Calculated properties

When AlRu2Si2 (P-3m1, No. 164) is calculated with HSE06, the formation energy is -0.52 eV per atom.
When PtMoHf2 (Fm-3m, No. 225) is calculated with r2SCAN, the lowest optical phonon at the zone centre (negative if imaginary) is 132.9 cm⁻¹.
We ran r2SCAN on Ag2CuVTe4 (P-42m) (remark: doubtful) and found that its mean electron effective mass is 2.79 electron masses.
We ran optB88-vdW on Au3Cu3As2 (Fmmm, No. 69) (remark: doubtful: the cell and its end members may not have kept one structure) and found that its energy of mixing from Cu3As and Au3As in the Pm-3m structure is -7.780 meV/atom.
When Zr3Te (Pm-3m, No. 221) is calculated with optB88-vdW, the theoretical band gap is 0.00 eV.
We ran PBEsol on AgPdLu2 (P4/mmm, No. 123) (+1% strain applied along the [110] axis) (remark: without LO-TO splitting) and found that its highest zone-center phonon frequency is 128 cm⁻¹.
We ran HSE06 on Ga2PdCaGe (I4mm, No. 107) and found that its density of states within about 0.2 eV of the Fermi level is 0.190 states/eV per atom, its shear modulus (Hill average) is 38.14 GPa, its Young's modulus (Hill average) is 98.82 GPa, its elastic constant C11 is 119.2 GPa, its elastic constant C12 is 54.24 GPa and its elastic constant C13 is 56.25 GPa.
We ran r2SCAN on Mg5STe4 (I-4m2, No. 119) (remark: without LO-TO splitting) and found that its highest zone-center phonon frequency is 317 cm⁻¹.
When RbClF2 (C2/m, No. 12) is calculated with PBEsol, the elastic Debye temperature is 119.1 K.
When zinc blende copper iodide is calculated with SOGGA (remark: without LO-TO splitting), the highest zone-center phonon frequency is 151 cm⁻¹. In experiments on it, the highest zone-centre phonon is 133 cm⁻¹ (single crystal, 80 K, Raman).
We ran PBEsol on IrRuSrSe6 (P312, No. 149) and found that its lattice constant a is 6.867 Å, its lattice constant c is 4.970 Å, its density is 6.994 g/cm³ and its mean distance to the nearest neighbour is 2.537 Å.
When SnCoFeCr (F-43m, No. 216) is calculated with HSE06, the theoretical band gap is 0.00 eV.
We ran HSE06 on Sn2AgTe3 (Immm, No. 71) (+2% strain applied along the [010] axis) (remark: without LO-TO splitting) and found that its highest zone-center phonon frequency is 119 cm⁻¹.
We ran OFR2 on Ti2RhPtAl2 (P-6m2) and found that its density of states within about 0.2 eV of the Fermi level is 0.604 states/eV per atom.
We ran PBEsol on RhV6Si (Pm-3, No. 200) and found that its bulk modulus is 222 GPa.
We ran r2SCAN+D3(BJ) on Ga2LiKS4 (I-4, No. 82) and found that its mean electronic relative permittivity is 4.439, its long-wavelength refractive index (mean over directions) is 2.107 and its birefringence (extraordinary less ordinary index) is -0.054.